Computed values

formula & space group & system & measured & theory & remark & result \\
\hline
Ti₅NbC₃N₃ & Cm & - & - & r2SCAN & - & a-axis lattice constant 10.13 Å; b lattice parameter 3.049 Å; unit-cell parameter c 8.646 Å; angle β between the conventional lattice vectors a and c 115.3 deg \\
luzonite-type In₀.₂₅Ga₀.₇₅P & P4̄3m & - & - & LDA & - & cell volume per atom 20.9 A^3/atom \\
La₂Si₂O₇ & P2₁/m & - & - & r2SCAN & - & a-axis lattice constant 5.125 Å; b lattice parameter 8.666 Å; unit-cell parameter c 7.614 Å \\
FeNbO4 & Cmmm & (100) surface, 6.5 Å film & - & MACE-MPA-0 (machine-learned potential) & not the ground state & specific surface energy 1.01 J m-2 \\
SnSi₅C₄Ge₂ & P3m1 & neutral vacant silicon site (site 3 of 5), 36-atom host supercell & - & GFN1-xTB (tight binding) & - & DOS near EF (about ±0.4 eV) 0.109 states/eV per atom \\
VAsO₅ & P1̄ & - & - & PBE+D3(BJ) & doubtful & average electron effective mass 5.66 m_0 \\
ordered Zn₀.₂₅Cd₀.₇₅O & P4̄3m & - & - & vdW-DF & - & θD^el 254.6 K \\
Sr2Ca2SiGe & Pmn21 & (100) surface, 9.8 Å film & - & HSE06@PBE & - & calculated VBM–CBM gap 0.59 eV \\
TiSnS₄ & C2/m & - & - & PBE+D3(BJ) & - & DOS near EF (about ±0.2 eV) 0.168 states/eV per atom \\
ordered Sn₀.₂₅Si₀.₂₅Ge₀.₅ & R3m & (112̄0) surface, 6.2 Å layer with hydrogen surface passivation & - & PBE+D3 & doubtful: it includes the strain energy of another functional's geometry & E_surf with the bulk solid and H₂ molecules as reference states 0.336 J m-2 \\
Sn₄MgCd₃O₈ & - & 2D slab & - & PBEsol & - & mean nearest-neighbor separation 2.114 Å; thickness t measured between outermost atomic centres 1.848 Å; a-axis lattice constant 8.074 Å; mean Cd–neighbor distance (4 nearest neighbors) 2.165 Å; mean Mg–neighbor distance (4 nearest neighbors) 1.982 Å \\
AlBSb₂ & R3m & silicon replacing boron, 1 out of 7 & - & revTPSS & - & DOS near EF (about ±0.4 eV) 0.168 states/eV per atom \\
GaAlB₄N₆ & Cm & zinc replacing aluminum, 1 out of 6 & - & r2SCAN & - & ΔE_sub 4.42 eV \\
C40 CrSi₂ & - & - & volume 12.02 Å³/atom (diffraction) & MACE-MPA-0 (machine-learned potential) & - & cell volume per atom 11.9 A^3/atom \\
ZnCdV₂O₇ & C2 & - & - & PBEsol & - & static dielectric constant 23.3 \\
Ca₆HfO₈ & Fm3̄m & neutral native oxygen interstitial, 30-atom host supercell & - & WC & - & calculated largest eigenvalue gap in the neighborhood of the Fermi level 3.564 eV; calculated E_gap (HOMO-LUMO) 3.564 eV \\
LiGaTe₂ & R3m & (112̄0) surface, t_film = 6.6 Å & - & SevenNet-l3i5 (machine-learned potential) & - & specific surface energy 0.16 J m-2 \\
HfSSe & P6₃mc & 2D slab, layer count 1 & - & PBE+D3(BJ) & - & ionization energy 6.49 eV \\
rock-salt TiN & - & (001) surface, t_film = 19.1 Å & - & LDA & doubtful: it includes the strain energy of another functional's geometry & specific surface energy 1.72 J m-2 \\
CdCr₂Se₄ spinel & - & - & - & B3LYP & - & largest single-site spin moment (m_max) 3.067 μ_B \\
NbW₂S₆ & - & neutral sulfur on the tungsten site (site 1 of 2) in a sheet, supercell size: 27 atoms, reference: pure elements & - & r²SCAN+SOC & doubtful: it includes the strain energy of another functional's geometry & energy of formation 5.08 eV \\
In₂AlSb₃ & I4̄m2 & (100) surface, t_film = 9.1 Å & - & PBEsol+D3(BJ) & - & E_vac − E_CBM 3.76 eV \\
SnO₂ & P6₃mc & 2D slab, layer count 1 & SnO2 (P42/mnm): electron affinity 4.8 eV & HSE06@PBE & - & E_vac − E_CBM 5.24 eV \\
ZrSi₂N₄ & Pm & - & - & r²SCAN+rVV10 & - & calculated largest eigenvalue gap in the neighborhood of the Fermi level 2.458 eV; calculated E_gap (HOMO-LUMO) 2.458 eV \\
W₃TiSi₂C₆ & P31m & - & - & r2SCAN & - & calculated VBM–CBM gap 0.00 eV \\
AuIn₂Sn₂ & C2/m & - & - & revPBE & - & DOS near EF (about ±0.2 eV) 0.437 states/eV per atom \\
AlB2-type ZrB₂ & - & neutral vacant boron site, 24-atom host supercell & - & WC & - & DOS near EF (about ±0.4 eV) 0.266 states/eV per atom \\
PdPtS₂ & - & (100)-oriented film, ~9 Å slab cut parallel to the {101} planes of the tetragonal parent structure & - & LDA & - & ionization energy 5.73 eV \\
TiHf₃NbC₅ & Cm & neutral titanium on the hafnium site (site 1 of 3), 30-atom host supercell & - & PBEsol & - & DOS near EF (about ±0.4 eV) 0.226 states/eV per atom \\
alpha-Al2O3 & R-3c & - & formation enthalpy -1675.7 kJ/mol, or -3.4735 eV/atom (rhombohedral, 298 K) & LDA & - & ΔEf -3.39 eV per atom \\
ZrTiO4 & C2/m & (110) surface, 3.6 Å film & - & PW91 & - & ionization energy 7.36 eV \\
Na2TaNbO6 & Fm-3m & - & - & PBE & - & cell volume per atom 12.6 A^3/atom \\